First-principles data

[PET-OMat-S (machine-learned potential)] InGaAlAs3 [Cm]: atomic volume = 25.5 Å³ per atom
[DFT-PBEsol] Ti4AlSi4Ge3 [C2, #5]: atomic volume = 14.7 Å³ per atom
[PET-OMat-S (machine-learned potential)] Cd2ZnS3 [C2, #5]: atomic volume = 24.0 Å³ per atom
[DFT-PBE] HfZrSn2Se8 [C2/m]: atomic volume = 27.6 Å³ per atom
[DFT-r2SCAN] Li2CO3 [C2/m]: atomic volume = 8.9 Å³ per atom [measured: Li2CO3 (C2/c): volume = 9.88 Å³/atom (diffraction)]
[PET-OMat-S (machine-learned potential)] V3MoCo4Si4 [P-43m]: atomic volume = 13.5 Å³ per atom
[DFT-PBEsol] MnCoB2 [Pmc21, #26]: atomic volume = 7.8 Å³ per atom
[PET-MAD-S 1.6 (machine-learned potential)] Li2AgSn2 [I41/amd]: atomic volume = 20.9 Å³ per atom
[EAM (force field)] fcc cobalt: atomic volume = 11.3 Å³ per atom [measured: volume = 11.13 Å³/atom (291 K, diffraction)]
[SevenNet-l3i5 (machine-learned potential)] Pr2O3 [P-3m1]: atomic volume = 16.2 Å³ per atom [measured: Pr2O3 (P321): volume = 15.40 Å³/atom (diffraction)]
[DFT (LDA)] NiIr3 [Pm-3m, #221]: atomic volume = 13.1 Å³ per atom
[DFT-PBEsol] ordered PdTe0.25Se0.75S [P1, #1]: atomic volume = 20.7 Å³ per atom
[DFT-r2SCAN] ordered Cs0.75Rb0.25H [Pm-3m, #221]: atomic volume = 31.3 Å³ per atom
[DFT-PBEsol] ordered In0.5Al1.5O3 [R3, #146]: atomic volume = 9.5 Å³ per atom
[DFT-r2SCAN] In3Al2GaN6 [C2/m, #12]: atomic volume = 10.6 Å³ per atom
[DFT-PBEsol] InAlNSb [P3m1, #156]: atomic volume = 21.3 Å³ per atom